| Crystal | Symmetry | System | Method | Remark | Result | lab value |
|---|---|---|---|---|---|---|
| Nb2W2MoS10 | - | nanosheet | optB88-vdW | doubtful: it includes the strain energy of another functional's geometry | formation energy -1.04 eV per atom | - |
| BaPbSn2O6 | P4/mmm | - | r2SCAN | - | V/N 13.9 A^3/atom | - |
| Ru6Ge2Si | P-6 | (0001) in-plane biaxial strain of -1% | PBEsol | - | εzz (z normal to the (0001) plane) 0.924 % | - |
| AsRuO3 | R3m | (0001) in-plane biaxial strain of +0.8% | LDA | - | unit-cell edge length a 5.576 Å; c lattice constant 6.968 Å; crystallographic density Dx 5.947 g cm⁻³; mean NN distance 1.889 Å; shortest Ru nearest-neighbour distance 1.983 Å; distance from ruthenium to the furthest atom in its first coordination sphere 2.038 Å | - |
| Al6PAs3Sb2 | P3m1 | at 6 GPa | PET-OMat-S (machine-learned potential) | - | V/N 23.2 A^3/atom | - |
| In2SeS | Pm | -3% uniaxial strain along [100], other dimensions held | PBEsol+D3(BJ) | - | calculated direct gap Eg,dir 0.618 eV | - |
| YPtBi | F-43m | - | r2SCAN | - | aggregate compressional wave velocity VP 3.807 km/s; polycrystalline shear wave velocity 2.051 km/s; Debye temperature derived from elastic moduli 232.9 K | Debye temperature = 222 K (single crystal, calorimetric, relaxation calorimetry) |
| indium metal | I4_1/amd | - | PBEsol | - | crystallographic density Dx 7.162 g cm⁻³; mean NN distance 3.034 Å; unit-cell edge length a 5.868 Å; c lattice constant 3.093 Å; ⟨d⟩ from the In site to its 6 NNs 3.054 Å | In (distorted fcc, I4/mmm): density = 7.3 g/cm³ |
| InCuO | Cmme | - | SevenNet-l3i5 (machine-learned potential) | doubtful: it relaxed to a cell whose proportions differ from the given one's by over 8% | V/N 17.6 A^3/atom | - |
| Hf2RuNiSi2 | R-3m | - | r2SCAN | doubtful | average DOS within approximately ±0.2 eV of the Fermi level 0.222 states/eV per atom | - |
| CuInCr4S8 | F-43m | - | PBE | - | V/N 18.5 A^3/atom | - |
| Ca2AgGe | P4/mmm | - | PBE | - | formation energy -0.47 eV per atom | - |
| SnWO5 | Pm | +3% shear strain between [001] and [010] | PET-OMAD-S+D3(BJ) (machine-learned potential) | doubtful: the cells may differ in a second way, such as a distortion that only some of them made, so their differences needn't come from the stated change | E_strain 0.039 meV per atom | - |
| Sn6PbSi3 | Cm | - | PBE+D3 | doubtful | average DOS within approximately ±0.2 eV of the Fermi level 0.048 states/eV per atom | - |
| R8 Si | R-3 | -1% uniaxial strain along [0001] | SCC-DFTB (tight binding) | - | V/N 18.1 A^3/atom | unstrained Si (Fd-3m): volume = 20.02 Å³/atom (diffraction) |
| Eu2TmTaO6 | Fm-3m | - | PBE+U | - | formation energy -3.56 eV per atom | - |
| CsBa2PI2 | P-6m2 | with the lattice vectors of CsBa2PBr2 | LDA | doubtful | direction-averaged hole mass mh (harmonic mean) 1.215 m_e | - |
| L10 NiFe | P4/mmm | at 5 GPa | PBE | - | V/N 11.1 A^3/atom | NiFe (P4/mmm) at ambient pressure: volume = 11.49 Å³/atom (diffraction) |
| CeIrSi3 | I4mm | - | PBEsol | doubtful: it includes the strain energy of another functional's geometry | formation energy -0.87 eV per atom | - |
| AuInO2 | P6_3/mmc | - | MACE-MPA-0 (machine-learned potential) | without LO-TO splitting | maximum zone-center phonon frequency (no LO-TO splitting) 561 cm⁻¹ | - |
| Pb2LaIrO6 | R-3 | - | MACE-MPA-0 (machine-learned potential) | - | lowest q = 0 optical phonon frequency ν_opt (minus sign if imaginary) 47.86 cm⁻¹ | - |
| BiIn3O6 | R3 | (0001) in-plane biaxial strain of -1% | MACE-MPA-0 (machine-learned potential) | - | V/N 14.0 A^3/atom | - |
| NbWMo2S8 | Imm2 | (010) in-plane biaxial strain of -0.5% | PBE+D3(BJ) | - | V/N 17.4 A^3/atom | - |
| Sc4O3S3 | P2/m | - | HSE06 | - | calculated electronic band gap 0.97 eV | - |